crystal	symmetry	system	functional	calculated band gap [eV]	measured
Sr2CN2F2	P-3m1	(11-20) surface, 10.0 Å film	GAM	2.65	-
Ga2Al3	R-3m	(10-11) surface, 5.0 Å film	MGGAC	0.00	-
PbCs2Cl2Br2	I4/mmm, tetragonal	(100) surface plane, 14.0 Å film	hybrid DFT (HSE06)	3.58	-
La-Ta-Fe compound LaTa2Fe3	P4/mmm, tetragonal	(101) surface plane, 11.6 Å film	BEEF-vdW	0.00	-
strontium gallium tantalum oxide (SrGaTaO5)	C2/c, monoclinic	-	SCAN+rVV10	4.07	-
magnesium hafnium oxide (MgHfO3)	R-3, rhombohedral	-	hybrid DFT (HSE06)	6.83	-
KCNS	-	thin (010)-oriented layer, about 13 Å thick, with O for the outermost S	MS2	4.78	-
rock-salt GaTe	-	(110) surface plane, 4.1 Å film	TASK	0.00	bulk GaTe (C2/m): band gap = 1.65 eV (micro-photoluminescence)
Ti-Ni-Al compound Ti4NiAl7	Immm, orthorhombic	(001) surface plane, 6.0 Å film	hybrid DFT (HSE06)	0.00	-
Ta-Pd compound TaPd3	Pmmn, orthorhombic	(100) surface plane, 6.8 Å film	HISS	0.00	-
ordered Ag3In0.5Al0.5	R-3, rhombohedral	(11-20) surface plane, 11.5 Å film	DFT (r2SCAN)	0.00	-
potassium chloride (KCl2)	P-1, triclinic	-	DFT (r2SCAN)	3.01	-
Nb-Pt compound NbPt2	-	thin (110)-oriented layer, about 10 Å thick	DFT (LDA)	0.00	-
indium vanadium oxide (In2V2O7)	C2/m, monoclinic	(110) surface plane, 5.1 Å film	hybrid DFT (HSE06)	0.00	-
strontium nickel germanide (SrNi3Ge2)	P6_3/mmc, hexagonal	(10-10) surface plane, 6.9 Å film	hybrid DFT (HSE06)	0.00	-
magnesium lutetium scandium boride (MgLuScB6)	P-6m2, hexagonal	-	TM	0.00	-
SrCaAuAl	Amm2	(010) surface, 4.4 Å film	hybrid DFT (HSE06)	0.00	-
yttrium scandium nitride (Y2ScN3)	P-3m1, trigonal	(11-20) surface plane, 8.4 Å film	DFT (r2SCAN)	0.44	-
Ca-Ag compound Ca2Ag	-	thin (10-10)-oriented layer, about 7 Å thick, with La for the outermost Ca	hybrid DFT (HSE06)	0.00	-
Hf2ZrMo3N6	P-62m	(10-10) surface, 8.8 Å film	DFT (PBEsol)	0.00	-
Nb2CN	Cmc21	(110) surface, 8.2 Å film	HSE12s	0.00	-
hafnium titanium carbide (HfTi2C2)	R-3m, rhombohedral	-	SOGGA	0.00	-
ZrSSe	P2/m, monoclinic	two-dimensional structure, 1 layer	HISS	1.64	ZrSSe (P-3m1): band gap = 1.46 eV (single crystal, n-type, approximate)
B2 ThSe	-	(110) surface plane, 15.3 Å film	DFT (PBEsol)	0.00	bulk ThSe (Fm-3m): band gap = 0 eV (a metal, no gap)
strontium platinum zinc germanide (SrPt2ZnGe)	I-4m2, tetragonal	(100) surface plane, 8.7 Å film	HISS	0.00	-
CrB-type NbB	-	(100) surface plane, 8.2 Å film	optB88-vdW	0.00	bulk NbB (B_f, Cmcm): band gap = 0 eV (a metal, no gap)
La5FeAg2	Pbam	(010) surface, 12.2 Å film	hybrid DFT (HSE06)	0.00	-
indium gold cobalt antimonide (In2AuCoSb2)	-	thin (11-20)-oriented layer, about 9 Å thick (on the ordered crystal's own axes), with Ga for the outermost In	hybrid DFT (HSE06)	0.00	-
V-Ru-Zn compound V5Ru6Zn	Cmmm, orthorhombic	(010) surface plane, 12.6 Å film	DFT (r2SCAN)	0.00	-
Cu3SbTeS3	Cm	-	GAM	0.00	-
Ni-Ag-Cu-Al compound NiAgCu4Al2	R3m, rhombohedral	(11-20) surface plane, 10.3 Å film	DFT (PBEsol)	0.00	-
Pt-Zn compound PtZn3	Pmmn, orthorhombic	(100) surface plane, 8.7 Å film	DFT (r2SCAN)	0.00	-